Calculated properties

1. monoclinic C<sub>12</sub>N<sub>2</sub>Br<sub>2</sub>F<sub>8</sub> in C2/c, no. 15: r2SCAN+rVV10 volume 14 Å³/atom; vs measured: volume = 14.14 Å³/atom (150 K, diffraction)